First-principles data

[DFT-PBE] Ge₂STe in Cm, neutral Teᵢ defect, vs. pure elements, 36 atoms/cell: defect formation energy = 1.9 eV
[PBEsol+D3(BJ)] SnGeBi₄Te₈ in Cm (remark: doubtful: the gap is so narrow that the bands may be inverted): hole mass (harmonic mean over directions) = 0.144 m_e
[HSE03] Ge2Sc2Te5 in P-3m1: calculated widest gap near the Fermi level = 0.980 eV, calculated gap between filled and empty levels = 0.980 eV
[rVV10] GeCr₂SiTe₆ in R3: net moment = 0.6 μB/atom
[r2SCAN+D3(BJ)] GaS in P-6m2, sheet, 2 layers: ionization energy = 6.2 eV; vs experiment: GaS (P63/mmc): ionisation energy = 6.5 eV
[DFT-PBE] GaInPSb(112̄0) in R3m, 8.5 Å thick: electron affinity = 3.8 eV
[DFT-PBE] Ba₂CuO₂Cl in R3̄m: calculated widest gap near the Fermi level = 2.474 eV, calculated gap between filled and empty levels = 2.474 eV
[DFT-PBEsol] HfGeSi₄N₈ in P1: mean electron mass = 0.64 m_e
[PET-OMat-S (machine-learned potential)] Ge₂SiC₃ in Cm, neutral Hᵢ defect, vs. pure elements, 36 atoms/cell: defect formation energy = 1.6 eV
[DFT-r2SCAN] L12 La₃In in Pm3̄m: energy of formation = -0.4 eV/atom
[rev-vdW-DF2] Nb2W2Se5Te3 in P3m1, neutral Te-on-Nb antisite (next to 3 Se and 3 Te), 36-atom cell: density of states within about 0.4 eV of the Fermi level = 0.362 states/eV per atom
[PW91] alpha-CdSO4 in Pmn21, (100) surface, 6.6 Å film (remark: doubtful: it includes the strain energy of another functional's geometry): surface energy = 0.3 J/m2
[MACE-MPA-0+D3(BJ) (machine-learned potential)] TeSeO₆ in P2₁/c: transverse speed of sound in a polycrystal = 3.929 km/s, elastic Debye temperature = 578.5 K
[DFT (LDA)] ZrTiTe4 in P2/m (remark: doubtful: the k-mesh, or the interpolation on it, may be too coarse): density of states within about 0.2 eV of the Fermi level = 0.385 states/eV per atom
[HSE06@PBE] InAl3As4 in Cm, (010) surface, 8.2 Å film: calculated band gap = 1.8 eV
[rev-vdW-DF2] 2H-WS2 in P63/mmc, neutral Cu interstitial, 24-atom cell, W-rich: defect formation energy = 1.8 eV
[HSE06@PBE] Sb₄Se₃Te₃ in Pm, 2D slab, layer number N = 1: calculated smallest direct gap = 1.276 eV
[PET-MAD-S 1.6 (machine-learned potential)] Ta₃GeSi₅(001) in C2, 19.8 Å thick: surface energy = 2.3 J/m2
[PBE+D3(BJ)] InGa3N4 in P63mc: calculated widest gap near the Fermi level = 1.173 eV, calculated gap between filled and empty levels = 1.173 eV; vs experiment: In0.25Ga0.75N (alloy, wurtzite, P63mc): band gap = 2.71 eV (film, spectroscopic ellipsometry)
[DFT-PBE] Ag₄SSe in Amm2: calculated widest gap near the Fermi level = 0.692 eV, calculated gap between filled and empty levels = 0.692 eV
[DFT (LDA)] AgSbTeSe in I4̄m2: density of states within about 0.4 eV of the Fermi level = 0.403 states/eV per atom
[DFT-r2SCAN] SrZnAlSi2 in P3m1: calculated band gap = 0.0 eV
[PBE+D3(BJ)] 24H-cadmium iodide in P3m1, 2D slab, 2 layers thick: electron affinity = 3.9 eV
[DFT-PBEsol] MoCoSi(110) in F4̄3m, 7.8 Å thick (remark: doubtful: the gap is so narrow that the bands may be crossed or inverted): calculated band gap = 0.0 eV